Computed values

| crystal | symmetry | system | functional | result | measured |
|---|---|---|---|---|---|
| trigonal Nb₃Ta₃C₂N | #143 | S on the C site (site 2 of 2), dopant: S, 25% | DFT-PBEsol | lattice parameter along the a axis 5.401 Å; c-axis lattice parameter 4.999 Å; average bond length at the dopant site (6 nearest neighbors) 2.336 Å; per-atom volume change ΔV/V_0 4.090 % | - |
| trigonal WSSe | #156 | As on the S site (site 2 of 4), substituted fraction x = 1/12 | r2SCAN+D3(BJ) | lattice parameter along the a axis 3.245 Å; c-axis lattice parameter 25.24 Å; average bond length at the dopant site (3 nearest neighbors) 2.539 Å; per-atom volume change ΔV/V_0 -0.168 % | - |
| hexagonal Sn₂Mo | #180 | - | DFT-r2SCAN | lattice parameter along the a axis 5.211 Å; c-axis lattice parameter 7.448 Å; density 9.481 g/cm3; average nearest-neighbor distance ⟨d_NN⟩ 2.897 Å; average nearest-neighbor distance around Mo (CN = 10) 2.964 Å | - |
| hexagonal Cu₃Ge | #187 | Fe on the Cu site (next to 12 Cu), dopant: Fe, 3.7% | DFT-PBEsol | lattice parameter along the a axis 2.691 Å; c-axis lattice parameter 8.210 Å; average bond length at the dopant site (12 nearest neighbors) 2.604 Å; per-atom volume change ΔV/V_0 0.105 % | - |
| monoclinic ordered TaAs₀.₇₅P₀.₂₅ | #5 | Sb on the As site (site 2 of 2), substituted fraction x = 1/12 | DFT-r2SCAN | lattice parameter along the a axis 4.850 Å; cell parameter along the b axis 11.68 Å; c-axis lattice parameter 4.850 Å; average bond length at the dopant site (6 nearest neighbors) 2.708 Å; per-atom volume change ΔV/V_0 1.378 % | - |
| orthorhombic TiSi₂O₆ | #21 | Ta on the Ti site, substituted fraction x = 1/4 | DFT-PBEsol | lattice parameter along the a axis 5.072 Å; cell parameter along the b axis 9.578 Å; c-axis lattice parameter 5.927 Å; average bond length at the dopant site (4 nearest neighbors) 1.902 Å; per-atom volume change ΔV/V_0 0.718 % | - |
| L1₂-ordered Pt₃Ag | - | - | DFT-PBE | lattice parameter along the a axis 3.996 Å | a = 3.9 Å (AuCu3 I type (L1_2)) |
| monoclinic ordered In₀.₂Al₀.₈P₀.₆As₀.₄ | #8 | - | DFT-r2SCAN | lattice parameter along the a axis 6.904 Å; cell parameter along the b axis 3.986 Å; c-axis lattice parameter 16.45 Å | - |
| hexagonal Pd₂Ge | - | - | DFT-PBEsol | lattice parameter along the a axis 6.673 Å; c-axis lattice parameter 3.439 Å; density 10.72 g/cm3; average nearest-neighbor distance ⟨d_NN⟩ 2.520 Å; shortest nearest-neighbor distance 2.469 Å | a = 6.712, c = 3.408 Å (Fe2P type), density 10.69 g/cm³ (Fe2P type, X-ray density) |
| InAlS3 | R-3 | Ga substituting for Al, 1 in 6 | DFT-PBE | lattice parameter along the a axis 6.355 Å; c-axis lattice parameter 17.32 Å; average bond length at the dopant site (6 nearest neighbors) 2.480 Å; per-atom volume change ΔV/V_0 0.542 % | - |
| HfZr4N5 | C2/m | C substituting for N (site 1 of 3), 1 in 15 | DFT-PBEsol | lattice parameter along the a axis 5.567 Å; cell parameter along the b axis 3.216 Å; c-axis lattice parameter 13.29 Å; average bond length at the dopant site (6 nearest neighbors) 2.270 Å; per-atom volume change ΔV/V_0 0.544 % | - |
| monoclinic ordered Ge₁.₅Si₁.₅N₄ | #6 | C on the N site (site 1 of 8), substituted fraction x = 1/16 | DFT-PBE | lattice parameter along the a axis 7.932 Å; cell parameter along the b axis 3.011 Å; c-axis lattice parameter 7.965 Å; average bond length at the dopant site (3 nearest neighbors) 1.853 Å; per-atom volume change ΔV/V_0 1.378 % | - |
| rhombohedral In₃ScO₆ | #146 | - | DFT-r2SCAN | lattice parameter along the a axis 5.472 Å; c-axis lattice parameter 14.55 Å | - |
| wurtzite ZnTe | - | - | DFT-PBEsol | lattice parameter along the a axis 4.279 Å; c-axis lattice parameter 7.039 Å | a = 4.31, c = 7.09 Å (wurtzite, 298 K) |
| GaSbTe₃ | - | 2D sheet | DFT-PBEsol | lattice parameter along the a axis 4.092 Å; average nearest-neighbor distance ⟨d_NN⟩ 2.874 Å; thickness between the outermost atoms 6.992 Å; average nearest-neighbor distance around Ga (CN = 6) 2.865 Å | - |
| alpha-Si₃N₄ | #159 | Bi on the Si site (site 2 of 2), substituted fraction x = 1/12 | DFT-PBEsol | lattice parameter along the a axis 7.980 Å; c-axis lattice parameter 5.698 Å; average bond length at the dopant site (4 nearest neighbors) 2.124 Å; per-atom volume change ΔV/V_0 6.103 % | - |
| tetragonal SnCd₂S₂Se | #107 | - | DFT-PBEsol | lattice parameter along the a axis 3.954 Å; c-axis lattice parameter 16.75 Å | - |
| trigonal ordered Mg₀.₂₅Zn₀.₇₅O | #156 | Ag on the Zn site (site 4 of 6), dopant: Ag, 5.56% | DFT-r2SCAN | lattice parameter along the a axis 3.262 Å; c-axis lattice parameter 20.84 Å; average bond length at the dopant site (4 nearest neighbors) 2.230 Å; per-atom volume change ΔV/V_0 1.196 % | - |
| ZnHgSSe | Pmm2 | Cu substituting for Hg, 1 in 8 | DFT-r2SCAN | lattice parameter along the a axis 3.993 Å; cell parameter along the b axis 4.059 Å; c-axis lattice parameter 5.831 Å; average bond length at the dopant site (4 nearest neighbors) 2.365 Å; per-atom volume change ΔV/V_0 -2.647 % | - |
| Cu2Zn | C2/m | - | DFT-PBE | lattice parameter along the a axis 8.637 Å; cell parameter along the b axis 2.644 Å; c-axis lattice parameter 7.366 Å; density 8.350 g/cm3; average nearest-neighbor distance ⟨d_NN⟩ 2.596 Å; lattice angle β of the conventional cell 114.5 ° | - |
| tetragonal ZrO₂ | - | - | DFT (LDA) | lattice parameter along the a axis 3.555 Å; c-axis lattice parameter 5.106 Å | a = 3.596, c = 5.177 Å (diffraction) |
| Ba2PbAs2 | Cmc21 | - | DFT-PBEsol | lattice parameter along the a axis 4.471 Å; cell parameter along the b axis 20.64 Å; c-axis lattice parameter 7.213 Å; density 6.303 g/cm3; average nearest-neighbor distance ⟨d_NN⟩ 2.991 Å; shortest nearest-neighbor distance 2.763 Å | - |
| monoclinic ordered Li₂Si₀.₅Ge₀.₅O₃ | #8 | - | DFT-PBEsol | lattice parameter along the a axis 5.425 Å; cell parameter along the b axis 9.505 Å; c-axis lattice parameter 4.759 Å; density 3.038 g/cm3; average nearest-neighbor distance ⟨d_NN⟩ 1.757 Å; lattice angle β of the conventional cell 90.18 ° | - |
| trigonal ordered Zr₀.₅Ti₀.₅S₂ | #164 | Nb on the Zr site, substituted fraction x = 1/4 | r2SCAN+D3(BJ) | lattice parameter along the a axis 3.502 Å; c-axis lattice parameter 11.53 Å; average bond length at the dopant site (6 nearest neighbors) 2.473 Å; per-atom volume change ΔV/V_0 -2.601 % | - |